crystal & symmetry & lab value & functional & remark & E_f [eV/atom] \\
\hline
cubic MnPd & #221 & - & LDA & - & -0.06 \\
orthorhombic TlTaS₃ & #62 & - & r²SCAN & - & -0.96 \\
hexagonal V₂GeC & #194 & - & HSEsol & - & -0.62 \\
tetragonal cobalt antimonate (CoSb₂O₆) & #136 & - & BEEF-vdW & - & -1.23 \\
cubic Mn₃Al₂Si₃O₁₂ & #230 & formation enthalpy = -5686.9 kJ/mol (spessartine, 298 K) & B3LYP & - & -2.83 \\
PrNi & Cmcm & formation enthalpy = -56.2 kJ/mol (by direct synthesis calorimetry) & revPBE+D3 & - & -0.23 \\
NaCl-type potassium bromide & - & formation enthalpy = -393.8 kJ/mol (B1, 298.15 K) & BEEF-vdW & - & -1.85 \\
CsGdHgSe3 & Cmcm & - & r²SCAN & - & -1.45 \\
rock-salt cadmium(II) oxide & - & formation enthalpy = -258.2 kJ/mol (monteponite) & SCAN & - & -1.23 \\
hexagonal zirconium trichloride (ZrCl₃) & #193 & ZrCl3 (phase not stated): formation enthalpy = -171 kcal/mol (298 K) & r2SCAN-L & - & -1.99 \\
NaCl-type thorium monocarbide & - & formation enthalpy = -29.6 kcal/mol (298.15 K, combustion calorimetry) & optB88-vdW & - & -0.41 \\
tetragonal Na₃WO₄Cl & #129 & - & PBE & - & -2.11 \\
defect chalcopyrite mercury indium selenide & - & - & revPBE+D3 & - & -0.41 \\
olivine cadmium orthogermanate & - & - & r2SCAN+D4 & - & -1.61 \\
L12 ScPt3 & Pm-3m & formation enthalpy = -380 kJ/mol & PBE+D3 & - & -1.08 \\
delta-AuSn & P63/mmc & formation enthalpy = -30.51 kJ/mol (273 K, liquid-metal solution calorimetry) & OFR2 & - & -0.17 \\
orthorhombic SmBiW₂O₉ & #62 & - & revTPSS & - & -2.27 \\
orthorhombic Ag₈SiS₆ & - & - & SCAN & it relaxed far from the starting structure & -0.28 \\
cubic Au₂HfAl & #225 & - & LDA & - & -0.56 \\
tetragonal lanthanum copper oxysulfide (LaCuOS) & #129 & - & rev-vdW-DF2 & - & -2.17 \\
alpha-trimanganese tetraoxide & - & formation enthalpy = -1387 kJ/mol (298 K) & BEEF-vdW, with its ensemble's spread & - & -1.75 \\
monoclinic sodium triborate (NaB₃O₅) & #14 & formation enthalpy = -2299.1 kJ/mol (monoclinic, 298 K) & PBE & - & -2.39 \\
orthorhombic Tb₄GaSbS₉ & #41 & - & LDA & - & -1.65 \\
stannite-type CZTSe & - & Cu2ZnSnSe4 (I-4): formation enthalpy = -392 kJ/mol (calorimetry of direct synthesis from the elements) & SCAN & - & -0.41 \\
orthorhombic La₄FeSb₂S₁₀ & #57 & - & PBE0 & - & -1.64 \\
1T-TiTe2 & P-3m1 & formation enthalpy = -50.9 kcal/mol, or -0.736 eV/atom & PBEsol & - & -0.71 \\
PdCrO₂ delafossite & - & - & B3LYP & - & -1.77 \\
monoclinic gold monoselenide (AuSe) & #12 & formation enthalpy = -7.95 kJ/mol (powder, 298.15 K, Knudsen effusion vapour pressure) & BLYP & it relaxed far from the starting structure & -0.23 \\
B2 HoRh & - & formation enthalpy = -174 kJ/mol (298 K, high temperature calorimetry) & r2SCANh & - & -1.06 \\
FeSi-type OsSi & P213 & formation enthalpy = -65.2 kJ/mol (298 K) & revPBE+D3 & - & -0.51 \\
euclase (BeAlSiO₄(OH)) & - & formation enthalpy = -2533 kJ/mol (euclase, 298 K) & HSE06+D3 & - & -2.72 \\
monoclinic Bi₂Mo₂O₉ & #14 & - & revPBE+D3 & D3 may have made this false & -1.69 \\